MgZn2O3 (Cm); SevenNet-l3i5 (machine-learned potential); atomic volume 12.3 A^3/atom
CsKPb2Br6 (Amm2); GGA-PBEsol; atomic volume 38.3 A^3/atom
GeSi3C3Sn (P3m1); PET-OMat-S (machine-learned potential); atomic volume 14.2 A^3/atom
tetragonal ordered MgSn0.5Si0.5N2 (I-4); GGA-PBE; atomic volume 12.5 A^3/atom
rhombohedral ordered Na0.5Li0.5Ta0.5Nb0.5O3 (R3); r²SCAN; atomic volume 11.3 A^3/atom
monoclinic ordered Hf0.5Zr1.5SiN4 (Pm); GGA-PBE; atomic volume 14.6 A^3/atom
rhombohedral Mo3 Ta1 W1 Y1 (R3m); GGA-PBEsol; atomic volume 17.9 A^3/atom
tetragonal As1 O8 P1 Y2 (I-4m2); DFT-LDA; atomic volume 12.2 A^3/atom
baddeleyite (ZrO2); GGA-PBEsol; atomic volume 11.6 A^3/atom [expt.: volume 11.74 Å³/atom (diffraction)]
perovskite BaZrS3; GGA-PBE; atomic volume 25.3 A^3/atom
Na2LiBi3S6 (C2/m); optB88-vdW; atomic volume 23.8 A^3/atom
monoclinic Li1 Sb1 Se2 (P2_1/m); GGA-PBE; atomic volume 24.7 A^3/atom
trigonal ordered InSe0.5S0.5 (P-3m1); SevenNet-0+D3(BJ) (machine-learned potential); atomic volume 28.0 A^3/atom
chalcopyrite GaP0.5As0.5; SevenNet-l3i5 (machine-learned potential); atomic volume 22.1 A^3/atom
tetragonal Ca1 O6 Pb2 W1 (I4/m); MACE-MPA-0 (machine-learned potential); atomic volume 14.7 A^3/atom
rhombohedral ordered Na0.5K0.5Cl (R-3m); GGA-PBE; atomic volume 27.5 A^3/atom